Simulation summary

1. ZrTiC2 in Pmmn: PET-OMAD-S (machine-learned potential) cell volume per atom 11.3 A^3/atom
2. GaInSeTe in Cm, No. 8: rev-vdW-DF2 cell volume per atom 27.7 A^3/atom
3. CdPbS$_2$ in R-3m, No. 166: PET-MAD-S 1.6 (machine-learned potential) cell volume per atom 23.3 A^3/atom
4. ReW$_3$ in Pm-3n, No. 223: GGA-PBEsol cell volume per atom 15.6 A^3/atom
5. Ca$_2$N in R-3m, No. 166: GGA-PBEsol cell volume per atom 23.2 A^3/atom; vs measured: volume = 24.02 Å³/atom (298 K, diffraction)
6. Rh: r²SCAN cell volume per atom 13.7 A^3/atom; vs measured: volume = 13.75 Å³/atom (diffraction)
7. Sb3GaSeS3Te2 in Cm: vdW-DF-C09 cell volume per atom 25.7 A^3/atom
8. ordered Cd$_{0.25}$Hg$_{0.75}$Br$_2$ in Pmm2, No. 25: PBE+D3(BJ) cell volume per atom 33.2 A^3/atom